Calculated properties

With r²SCAN, from the optical spectrum, we obtain for Sr₃Ca₂ZrIr in P4/nmm (wavelength: 633, thickness: 10) a plasma frequency of the Drude term of 1.92 eV.
Calculations on Tm3As2S3 in I4/mmm (wavelength: 1064, thickness: 10) with r²SCAN, from the optical spectrum yield a plasma frequency of the Drude term of 5.30 eV.
Calculations on Zr₅Al₃C in P6₃/mcm with r²SCAN, from the optical spectrum yield a plasma frequency of the Drude term of 3.45 eV.
Calculations on ScAlZr₁₂N₁₆ in P4/mmm with r²SCAN, from the optical spectrum yield a plasma frequency of the Drude term of 5.11 eV.
With r²SCAN, from the optical spectrum, we obtain for PtAu₂Al₆ in I4/mcm a plasma frequency of the Drude term of 7.14 eV.
Calculations on Ba5Bi6O18 in C2/m with r²SCAN, from the optical spectrum yield a plasma frequency of the Drude term of 3.24 eV.
Calculations on Ba₉Sn₅Br₁₆ in R3̄m (wavelength: 555, thickness: 200) with r²SCAN, from the optical spectrum yield a plasma frequency of the Drude term of 2.67 eV.
With PBEsol, from the optical spectrum, we obtain for Cu₃₇Ga₉Si₆ in R3m (wavelength: 633, thickness: 10) a plasma frequency of the Drude term of 3.28 eV.
With r²SCAN, from the optical spectrum, we obtain for OsIr₂Al₂Ge₅ in I4/mmm a plasma frequency of the Drude term of 3.00 eV.
With r²SCAN, from the optical spectrum, we obtain for Er₁₀Pb₄C₃ in I4/mmm a plasma frequency of the Drude term of 2.09 eV.
Calculations on Sc3O4 in Cmmm with r²SCAN, from the optical spectrum yield a plasma frequency of the Drude term of 3.91 eV.
With r²SCAN, from the optical spectrum, we obtain for Ba₈O₇ in R3̄m a plasma frequency of the Drude term of 1.76 eV.
With r²SCAN, from the optical spectrum, we obtain for Rh₂Ir in I4₁/amd a plasma frequency of the Drude term of 8.56 eV.
With r²SCAN, from the optical spectrum, we obtain for ScCu3Ga2 in P63/mmc a plasma frequency of the Drude term of 4.92 eV.
With r²SCAN, from the optical spectrum, we obtain for 3R-NbS2 in R3m a plasma frequency of the Drude term of 2.90 eV.
With r²SCAN, from the optical spectrum, we obtain for Tl₂NbS₂ in P6₃/mmc a plasma frequency of the Drude term of 5.01 eV.
Calculations on Nb3WTe7Se in R3m with r²SCAN, from the optical spectrum yield a plasma frequency of the Drude term of 2.20 eV.
Calculations on MgScZr2N4 in I-4m2 with r²SCAN, from the optical spectrum yield a plasma frequency of the Drude term of 4.71 eV.
With r²SCAN, from the optical spectrum, we obtain for Li₃MgHf₈Zr₄N₁₆ in P4/mmm a plasma frequency of the Drude term of 4.87 eV.
Calculations on Na₄Bi₂O in P2/m (wavelength: 633, thickness: 10) with r²SCAN, from the optical spectrum yield a plasma frequency of the Drude term of 4.84 eV.
Calculations on Al2WCl2 in I4/mmm with r²SCAN, from the optical spectrum yield a plasma frequency of the Drude term of 2.73 eV.
With r²SCAN+rVV10, from the optical spectrum, we obtain for ZrBeAl in P6̄m2 a plasma frequency of the Drude term of 4.41 eV.
Calculations on Mg₂AlTi₉N₁₂ in P3̄m1 with r²SCAN, from the optical spectrum yield a plasma frequency of the Drude term of 5.18 eV.
With r²SCAN, from the optical spectrum, we obtain for Y4BiTiTe4 in I4/m (wavelength: 633, thickness: 10) a plasma frequency of the Drude term of 1.86 eV.
Calculations on Mg₃GaN in Pm3̄m with r²SCAN, from the optical spectrum yield a plasma frequency of the Drude term of 5.00 eV.
Calculations on Ca₄TlPb₃ in Im3̄m with r²SCAN, from the optical spectrum yield a plasma frequency of the Drude term of 6.37 eV.
Calculations on Y₄Sn₂Se₅ in Immm (wavelength: 555, thickness: 200) with r²SCAN, from the optical spectrum yield a plasma frequency of the Drude term of 2.51 eV.
Calculations on Mg3Zr4N7 in C2/m with r²SCAN+rVV10, from the optical spectrum yield a plasma frequency of the Drude term of 3.45 eV.
Calculations on ZrN in P63/mmc with r²SCAN+rVV10, from the optical spectrum yield a plasma frequency of the Drude term of 2.38 eV. Experimentally, ZrN (Fm-3m) has a plasma energy of 7.35 eV (film, 295 K, Drude-Lorentz fit to published optical spectra).
With r²SCAN, from the optical spectrum, we obtain for Ca₂Y₃Zn₂N₅ in I4/mmm a plasma frequency of the Drude term of 2.85 eV.
With r²SCAN+rVV10, from the optical spectrum, we obtain for GaSb in Pbcm a plasma frequency of the Drude term of 3.09 eV.
With r²SCAN, from the optical spectrum, we obtain for Tl₂HgInO₄ in P4/mmm a plasma frequency of the Drude term of 5.15 eV.